With PBE+U, we obtain for LiFeNO₄ (No. 19) an average volume per atom of 10 A^3/atom. Calculations on a sheet of SnS2 with r2SCAN meta-GGA yield a frequency of the lowest Γ-point optical mode (negative values denote imaginary frequencies) of 198.3 cm⁻¹. Calculations on InBC (No. 194) with DFT (PBE) yield an average volume per atom of 13 A^3/atom. With MACE-MPA-0 (machine-learned potential), we obtain for Sr₂RuSnO₆ (No. 87) (-0.5% uniaxial strain parallel to [001]) a strain energy per atom of 0.190 meV per atom and a uniaxial stress (tension positive) of -0.914 GPa. With DFT (PBEsol), we obtain for ε-FeSi (remark: without LO-TO splitting) a highest-frequency Γ mode without LO–TO splitting of 480 cm⁻¹. Experiment gives it a highest zone-centre phonon of 436 cm⁻¹ (cubic B20, Raman scattering). With r2SCAN meta-GGA, we obtain for TiTa2W2Cr (C2/m) an average volume per atom of 16 A^3/atom. Calculations on NiCu₂ (No. 139) with DFT (PBE) (remark: doubtful) yield a DOS within ~0.2 eV of EF of 0.664 states/eV per atom. Calculations on LiGaTe₂ (No. 160) with PET-MAD-S 1.6 (machine-learned potential) (remark: doubtful: it includes the strain energy of another functional's geometry) yield a formation energy from the elements of -0.3 eV atom⁻¹. Calculations on Cd₄Se₃Te (No. 8) (+1.12% shear deformation between [010] and [100]) with r2SCAN meta-GGA yield a mean nearest-neighbour (NN) spacing of 2.676 angstrom, a smallest first-neighbour distance of cadmium of 2.646 angstrom and a largest Cd–ligand distance in the first coordination shell of 2.826 angstrom. Calculations on rock-salt RbCl (Fm-3m) with HSE06@PBE yield a calculated VBM–CBM gap of 6.1 eV. In experiments on it, the band gap is 8.3 eV. Calculations on BaCaTi2O6 (Imm2) with TASK yield a CBM effective mass of 1.00 m_e. With r2SCAN meta-GGA, we obtain for stannite Cu2HgSiTe4 (I-42m) (remark: without LO-TO splitting) a highest-frequency Γ mode without LO–TO splitting of 352 cm⁻¹. Calculations on Ti₂ZrNbGe₂Si₆ (No. 21) ((010) in-plane biaxial strain of -0.8%) with DFT (PBEsol) yield a largest Nb–ligand distance in the first coordination shell of 2.766 angstrom and a relative change in the (010) interplanar spacing of 0.338 %. Calculations on Cs2Te3 (Cmc21) (+2.25% shear strain between [100] and [010]) with HSE06@PBE yield a calculated VBM–CBM gap of 1.1 eV. Calculations on H2HfTeO6 (R-3) with MACE-MPA-0 (machine-learned potential) yield an average volume per atom of 9 A^3/atom. With PBEsol+D3, we obtain for AlSb a calculated VBM–CBM gap of 1.2 eV. Experimentally, AlSb (F-43m) has a band gap of 1.6 eV.